Computed values

At the hybrid DFT (HSE06) level, Cd2Ta2O7 (C2/m) (on the lattice of Ca2Ta2O7) shows a calculated direct gap E_g,dir of 4.850 eV.

According to PET-OMat-S (machine-learned potential), CsRbV2N4 (F-43m, No. 216) ((001) in-plane biaxial strain of -3.6%) has a V/N of 17.8 Å³ per atom.

At the hybrid DFT (HSE06) level, Fr9SbP2 (Immm) shows a formation energy of -0.09 eV atom⁻¹.

At the DFT (r2SCAN) level, a sheet of MoTe2 (+3.2% biaxial strain in its plane) shows a work function of 4.93 eV.

According to HISS+SOC, Ta4Pt5Pd (P4/mmm, No. 123) has a near-Fermi-level density of states (DOS, window half-width ≈ 0.2 eV) of 0.451 states/eV per atom.

According to revTPSS, Ti2RuSi2 (P4/mbm, No. 127) has a near-Fermi-level density of states (DOS, window half-width ≈ 0.2 eV) of 0.604 states/eV per atom.

At the DFT-LDA level, CdAs2 (I4122) (+1% biaxial strain in the (110) plane) shows a calculated direct gap E_g,dir of 0.781 eV.

According to DFT-LDA, Hf2SnS5Te (P3m1, No. 156) ((0001) in-plane biaxial strain of +1.5%) has a near-Fermi-level density of states (DOS, window half-width ≈ 0.2 eV) of 0.129 states/eV per atom.

At the MEAM (force field) level, Cr3Co (Pm-3n, No. 223) shows a K_0 of 190 GPa.

At the r2SCAN+D3(BJ) level, BaNb5O8 (P4/m, No. 83) shows a near-Fermi-level density of states (DOS, window half-width ≈ 0.4 eV) of 0.164 states/eV per atom.

At the GFN1-xTB (tight binding) level, Ga3PAs2 (Immm) shows a V/N of 19.2 Å³ per atom.

According to r2SCAN-L, B2PAs (R3m, No. 160) ((10-10) in-plane biaxial strain of -1.2%) has a V/N of 12.5 Å³ per atom.

According to PET-OMat-S (machine-learned potential), Mg2CoAl (P6_3/mmc, No. 194) has a V/N of 16.8 Å³ per atom.

At the WC level, ordered InBr0.8I0.2 (C2/m, No. 12) (under +2.4% shear between [001] and [010]) (remark: doubtful) shows an effective mass of electrons of 0.23 m_e.

At the v2-sregTM level, tantalum dioxide (I4_1/amd, No. 141) shows a near-Fermi-level density of states (DOS, window half-width ≈ 0.2 eV) of 0.222 states/eV per atom.

At the rVV10 level, C2I4O2Pt2 (C2/c) (-0.75% biaxial strain in the (001) plane) shows a V/N of 28.1 Å³ per atom.

According to hybrid DFT (HSE06), iron distannide (Fddd, No. 70) (AFM, alternating (001) planes) has a calculated electronic band gap of 0.00 eV.

At the DFT-LDA level, Ti6Nb3FeRu2 (Cmmm, No. 65) (-4.5% strain applied along the [100] axis) shows a near-Fermi-level density of states (DOS, window half-width ≈ 0.4 eV) of 0.878 states/eV per atom.

At the DFT (r2SCAN) level, TiSiC2 (P6_3mc, No. 186) (-1.5% strain applied along the [11-20] axis) shows a lattice parameter a of 3.181 Å, a c lattice constant of 10.71 Å, a mass density of 3.574 g/cm3, an average nearest-neighbor distance of 1.925 Å, a shortest center-to-vertex distance in the Ti coordination polyhedron of 1.991 Å and a maximum first-shell bond length around titanium of 2.081 Å.

In the lab, CClN (Pmmn) shows a volume of 21.63 Å³/atom (diffraction). At the DFT-LDA level, CClN (I4mm, No. 107) shows a V/N of 21.0 Å³ per atom.

At the WC level, Co2PtNi3 (P3m1, No. 156) ((0001) in-plane biaxial strain of -2.4%) shows a near-Fermi-level density of states (DOS, window half-width ≈ 0.2 eV) of 1.166 states/eV per atom, a spin polarization near the Fermi level of -70.34 %, a maximum spin magnetic moment on a single atom of 1.762 Bohr magnetons, a strain energy of 22.77 meV/atom and a mean in-plane stress (negative in compression) of -13.62 GPa.

At the SevenNet-0 (machine-learned potential) level, Be3HgTe4 (P-43m, No. 215) shows a polycrystalline longitudinal sound velocity of 3.546 km s⁻¹, a transverse acoustic velocity v_T in polycrystalline form of 1.732 km s⁻¹ and an elastic Debye temperature θ_D of 196.7 K.

At the PET-OMat-S (machine-learned potential) level, Sn2Ge2SSeTe2 (R3m, No. 160) shows a polycrystalline shear modulus in the Voigt-Reuss-Hill approximation of 15.74 GPa, a VRH-averaged elastic modulus E of 39.93 GPa, an elastic tensor component C11 of 66.82 GPa, an elastic tensor component C12 of 19.26 GPa, an elastic tensor component C13 of 20.76 GPa and an elastic tensor component C33 of 27.63 GPa.

According to DFT (PBEsol), In2AlN2Sb (P-3m1) has a near-Fermi-level density of states (DOS, window half-width ≈ 0.2 eV) of 0.176 states/eV per atom.